Calculated properties

Calculations on BaMg$_{2}$As$_{2}$O$_{8}$ (space group R$\bar{3}$, #148) with HSE06 yield a calculated energy band gap of 5.76 eV.
Calculations on TaCo2Al (space group Fm-3m) with r2SCAN+rVV10 yield an electronic DOS in a window of about ±0.2 eV centered on the Fermi energy of 0.205 states/eV per atom, a Fermi-surface average of v$_{F}$ of 4.941 10⁵ m/s, a spin polarization near the Fermi level of 100 % and a maximum atom-resolved spin moment of 1.159 Bohr magnetons. In experiments on it, the ordered moment is 0.75 μB (for Co).
With LDA, we obtain for TaTiPd$_{4}$Zn$_{2}$ (space group Cmmm, #65) a net spin moment of 0.04 μB/atom.
With r2SCAN, we obtain for AlB$_{6}$N$_{4}$P$_{3}$ (space group R3m, #160) (+1.5% (0001) biaxial strain) (remark: without LO-TO splitting) a top zone-centre optical mode of 1156 cm^-1.
With LDA, we obtain for LaPdZn$_{2}$Al (space group Imm2, #44) (remark: doubtful: it includes the strain energy of another functional's geometry) an enthalpy of formation of -0.53 eV atom⁻¹.
With PET-MAD-S 1.6 (machine-learned potential), we obtain for BeCd$_{2}$Zn$_{2}$Se$_{5}$ (space group Imm2, #44) an enthalpy of formation of -0.81 eV atom⁻¹.
Calculations on SnSe$_{2}$O$_{6}$ (space group P2$_{1}$/c, #14) (+2.4% biaxial strain in (100), no Poisson relaxation) with PBEsol yield a lowest optical-branch frequency at the BZ center (negative for an imaginary mode) of 30.95 cm^-1.
With HSEsol, we obtain for PtNi2Ge3 (space group P4/mmm) a calculated energy band gap of 0.00 eV.
Calculations on Fr$_{2}$Ag$_{3}$Cl$_{5}$ (space group C2/m, #12) with PBEsol yield an enthalpy of formation of -1.05 eV atom⁻¹.
With optB88-vdW, we obtain for CaPtGe (space group Imm2, #44) an electronic DOS in a window of about ±0.2 eV centered on the Fermi energy of 0.371 states/eV per atom.
With HSE06, we obtain for K2NiF4-type Ca$_{2}$SiO$_{4}$ a calculated energy band gap of 6.15 eV.
With AM05, we obtain for AgAlO$_{2}$ (space group P6$_{3}$/mmc, #194) a volume of 11.0 Å³ per atom. Measurements on it find a volume of 11.09 Å³/atom (diffraction).
With PET-OMat-S (machine-learned potential), we obtain for Ti$_{3}$CuN (space group P6$_{3}$/mmc, #194) (remark: without LO-TO splitting) a top zone-centre optical mode of 837 cm^-1.
Calculations on sphalerite-type CdSe (+2% uniaxial strain parallel to [110]) with WC yield a strain energy per atom of 1.491 meV per atom and a uniaxial normal stress (compression negative) of 0.863 GPa.
Calculations on ordered BeBr$_{1.5}$I$_{0.5}$ (space group Cm, #8) with r2SCAN+D3(BJ) yield a lowest optical-branch frequency at the BZ center (negative for an imaginary mode) of 45.40 cm^-1.
With r2SCAN, we obtain for ordered AlAs$_{0.4}$Sb$_{0.6}$ (space group R3m, #160) an a-axis lattice constant of 4.228 angstrom, a cell length c of 51.85 angstrom, a density of 4.034 g/cm^3 and a mean distance to the closest neighbouring atom of 2.554 angstrom.
With r2SCAN, we obtain for Ti$_{2}$RuZn (space group P4/mmm, #123) (-1% uniaxial strain parallel to [001]) a lowest optical-branch frequency at the BZ center (negative for an imaginary mode) of 158.1 cm^-1.
Calculations on CdZn5Te6 (space group P3m1) with r2SCAN yield a lowest optical-branch frequency at the BZ center (negative for an imaginary mode) of 23.60 cm^-1, an average lattice thermal conductivity at 300 K of 7.123 W/m·K, a lattice contribution to the thermal conductivity normal to the c axis at 300 K of 8.130 W/m·K and an isotropic average of the lattice thermal conductivity tensor at 300 K in the absence of isotopic disorder of 7.340 W/m·K.
Calculations on FeRh$_{2}$In (space group P4/mmm, #123) (at p = 9 GPa) with PBEsol+DMFT yield a largest lasting magnetic moment of any d shell in the paramagnetic regime of 2.963 Bohr magnetons and a maximum instantaneous local moment of a d shell of 3.096 Bohr magnetons.
Calculations on Al$_{2}$Te$_{2}$ClBr (space group Cm, #8) with BLYP+D3 yield a volume of 32.7 Å³ per atom.
With BEEF-vdW, we obtain for MgSn5 (space group Cmmm) an electronic DOS in a window of about ±0.2 eV centered on the Fermi energy of 0.490 states/eV per atom.
Calculations on InGa$_{2}$AlAs$_{4}$ (space group Pmm2, #25) (+1.6% (001) biaxial strain) with r2SCAN+D3(BJ) yield a strain energy per atom of 4.049 meV per atom and a ⟨σ$_{∥}$⟩ (tension positive) of 1.675 GPa.
With SCAN, we obtain for BeZn$_{2}$CdSe$_{4}$ (space group P$\bar{4}$2m, #111) (in the BeZn$_{2}$CdS$_{4}$ lattice) a calculated energy band gap of 2.51 eV.
With r2SCAN, we obtain for Na$_{2}$Ag$_{2}$Br$_{3}$I (space group P4/mmm, #123) a hole conductivity effective mass (directional harmonic mean) of 0.485 m_0 and a highest phonon frequency at q = 0 for the cell used in the calculation of 201.4 cm^-1.
Calculations on Ba$_{3}$MgO (space group Pm$\bar{3}$m, #221) (+1% (001) biaxial strain) with SevenNet-0 (machine-learned potential) yield a strain energy per atom of 0.920 meV per atom and a ⟨σ$_{∥}$⟩ (tension positive) of 0.404 GPa.
Calculations on In$_{2}$AlP$_{2}$Sb (space group P$\bar{3}$m1, #164) with MS0 yield an enthalpy of formation of -0.06 eV atom⁻¹.
Calculations on GaAl$_{2}$As$_{3}$ (space group P3m1, #156) with r2SCAN (remark: without LO-TO splitting) yield a top zone-centre optical mode of 380 cm^-1.
With MACE-MPA-0 (machine-learned potential), we obtain for MgZr$_{2}$C (space group R3m, #160) a modulus of rigidity (Hill average) of 31.37 GPa, an E$_{VRH}$ of 82.17 GPa, a second-order elastic constant C$_{11}$ of 157.0 GPa, a second-order elastic constant C$_{12}$ of 85.47 GPa, a second-order elastic constant C$_{13}$ of 33.73 GPa and a second-order elastic constant C$_{33}$ of 84.53 GPa.
Calculations on Cl (space group P21/c) (at 4.5 GPa) with r2SCAN+D3(BJ) yield an a-axis lattice constant of 3.580 angstrom, a unit-cell edge length b of 3.723 angstrom, a cell length c of 7.087 angstrom, a density of 2.725 g/cm^3, a mean distance to the closest neighbouring atom of 2.019 angstrom and a shortest Cl–neighbor distance in the first coordination shell of 2.019 angstrom. Experimentally, Cl2 (solid, Cmce) at ambient pressure has a density of 2030 kg/m³ (solid at low temperature).
With HSE06, we obtain for CuGePS (space group R3m) a calculated lowest direct bandgap of 0.651 eV, a modulus of rigidity (Hill average) of 46.42 GPa, an E$_{VRH}$ of 117.6 GPa, a second-order elastic constant C$_{11}$ of 150.1 GPa, a second-order elastic constant C$_{12}$ of 52.88 GPa and a second-order elastic constant C$_{13}$ of 44.32 GPa.
Calculations on YTi2Ge2 (space group I4/mmm) with PBEsol+DMFT yield a largest lasting magnetic moment of any d shell in the paramagnetic regime of 0.371 Bohr magnetons, a maximum instantaneous local moment of a d shell of 1.670 Bohr magnetons and a mass enhancement m*/m of 1.342.
With r2SCAN, we obtain for TiV5 (space group C2/m) (remark: without LO-TO splitting) a top zone-centre optical mode of 253 cm^-1.